Computed values

r2SCAN predicts that NbPt3 [Pmmn] has a ΔH$_f$ of -0.72 eV per atom. HSE06 predicts that Ba$_2$InTcO$_6$ [Fm$\bar{3}$m] has a calculated band gap of 1.15 eV. HSE06 gives CmHCl$_2$ [R3m] a calculated minimum direct band gap of 4.98 eV and a calculated band gap with SOC of 4.55 eV. r2SCAN gives full-Heusler Fe$_2$TiSi an E$_g$ (r2SCAN, no SOC) of 0.79 eV. As measured, Fe2TiSi (full Heusler L2_1, Fm-3m) has a band gap of 0.4 eV (film, 300 K, optical absorption). r²SCAN+rVV10 gives CrNb3Te6 [P6322] a magnetization M of 0.31 μ_B/atom. r²SCAN+rVV10 predicts that RbAgSrCl4 [P21/m] has a Bader partial charge averaged over Rb sites of 0.87 e, a Bader partial charge averaged over Ag sites of 0.50 e, a Bader partial charge averaged over Sr sites of 1.64 e and a Bader partial charge averaged over Cl sites of -0.75 e. r2SCAN predicts that ordered Ta$_{0.5}$Nb$_{2.5}$Mo$_2$ [P4/mmm] has a 5d orbital population per Ta atom (occupied states) of 3.9, a normalized first moment of the occupied Ta 5d projected density of states about E$_F$ of -1.72 eV, a 4d orbital population per Nb atom (occupied states) of 4.2, a normalized first moment of the occupied Nb 4d projected density of states about E$_F$ of -2.00 eV, a 4d orbital population per Mo atom (occupied states) of 5.3 and a normalized first moment of the occupied Mo 4d projected density of states about E$_F$ of -1.95 eV. r2SCAN gives Ca$_3$Ga$_3$Ge$_3$O$_{14}$ [P321] an EFG V$_{zz}$ (Ca) of -2.74 ×10²¹ V/m², a Ca quadrupolar asymmetry parameter η$_Q$ of 0.10, a Ca quadrupolar coupling constant C$_Q$ (absolute value) of 2.70 MHz, a highest pure quadrupole resonance frequency of calcium of 0.578 MHz, an EFG V$_{zz}$ (Ga) of -6.76 ×10²¹ V/m² and a Ga quadrupolar asymmetry parameter η$_Q$ of 0.48. r²SCAN+U predicts that Ba2WF8 [C2/m] has a magnetization M of 0.18 μ_B/atom. r2SCAN gives CaRh$_4$O$_8$ [R$\bar{3}$m] an ε$_2$ at 3 eV excluding the intraband (Drude) term of 5.6 and an ε$_2$ at 5 eV excluding the intraband (Drude) term of 5.2. r²SCAN+rVV10 gives the 121Sb Mössbauer spectrum of La2MgSb2 [P4/mbm] an isomer shift at Sb nuclei (InSb standard) of 1.14 mm/s, a Sb quadrupole coupling constant of -5.87 mm/s, an EFG V$_{zz}$ (Sb) of 13.4 ×10²¹ V/m² and a Sb quadrupolar asymmetry parameter η$_Q$ of 0.03. r2SCAN gives MgHf$_3$Ni$_8$ [R3m] an ω$_p$ of 2.46 eV, an rms band velocity at the Fermi level of 2.40 ×10⁵ m/s, an electrical resistivity times electron MFP of 22.0 ×10⁻¹⁶ Ω m², a smallest intraband plasma frequency of 2.46 eV, a largest principal plasma frequency of 2.48 eV and a ρ$_{0λ}$ along the best axis of 21.2 ×10⁻¹⁶ Ω m².